DFT results

According to DD-r2SCANH, MgSiAsP [I212121] has a calculated band gap of 2.12 eV.
At the r2SCAN meta-GGA level, BaPbF$_{6}$ (barium hexafluoroplumbate(IV)) [R-3, #148] (applied [1-100]–[0001] shear of +2.25%) (remark: without LO-TO splitting) shows a highest zone-center phonon of 514 cm⁻¹.
According to DFT-LDA, KLi4NBr2 [R-3m] has an electron effective mass of 0.35 electron masses.
At the DFT (PBEsol) level, CdSiAs$_{2}$ (cadmium silicon diarsenide) [P-4m2, #115] shows a volume of 23.9 Å³ per atom.
According to r2SCAN meta-GGA, In$_{3}$ZnAsTe$_{4}$ [P1, #1] has a volume of 33.0 Å³ per atom.
According to MACE-MPA-0+D3(BJ) (machine-learned potential), Li2TeI4Br2 [C2] has a shear modulus (Hill average) of 5.20 GPa, a Young's modulus (Hill average) of 13.47 GPa, a highest zone-centre vibration of the computed cell of 252.8 cm⁻¹, an energy of mixing from Li2TeI6 and Li2TeBr6 in the P-31m structure of 5.140 meV/atom and a Poisson's ratio (Hill average) of 0.295.
At the PET-MAD-S 1.6 (machine-learned potential) level, WC-type zirconium monotelluride (remark: without LO-TO splitting) shows a highest zone-center phonon of 205 cm⁻¹.
At the LDA+U level, Mg4TiSiO8 [F-43m] shows a calculated band gap of 4.85 eV.
According to PET-OMAD-S (machine-learned potential), La$_{3}$SbTe$_{2}$ [Immm, #71] has a lowest optical phonon at the zone centre (negative if imaginary) of 34.09 cm⁻¹.
According to DFT (PBEsol), MnCo2Sn [Fm-3m] (+2.25% shear strain between [110] and [001]) has a density of states within about 0.2 eV of the Fermi level of 0.331 states/eV per atom, a mean Fermi velocity of 5.290 10⁵ m/s, a spin polarisation near the Fermi level of 82.09 %, a largest spin moment on one atom of 3.137 μB, an energy relative to the unstrained cell of 2.474 meV/atom and a shear stress of 2.744 GPa. Experiment gives unstrained MnCo2Sn (L2_1, Fm-3m) an ordered moment of 4 μB (for Mn).
According to PET-OMat-S (machine-learned potential), Ga$_{2}$Zr [P6/mmm, #191] has a volume of 18.1 Å³ per atom. Experiment gives Ga2Zr (Cmmm) a volume of 17.69 Å³/atom (diffraction).
According to HSE06 hybrid DFT, PdAg5 [Cmmm] has a calculated band gap of 0.00 eV.
At the rMS-RPBEl level, PbGe7 [P-4m2] shows a density of states within about 0.2 eV of the Fermi level of 0.073 states/eV per atom.
At the r2SCAN meta-GGA level, Si$_{5}$C [I-4m2, #119] (external pressure of 10 GPa) shows a change in volume of -7.114 %.
According to DFT (PBEsol), AlTiHf$_{2}$C$_{4}$ [Pmmm, #47] has a formation energy of -0.50 eV per atom.
At the r2SCAN meta-GGA level, Ti$_{5}$TaC$_{3}$N$_{3}$ [P4mm, #99] shows a resistivity from phonons at 300 K (in the basal plane) of 24.88 μΩ cm, a resistivity from phonons at 300 K (along c) of 25.61 μΩ cm, an electron-phonon coupling constant λ of 0.722 and an electrons' mean free path at 300 K of 4.166 nm.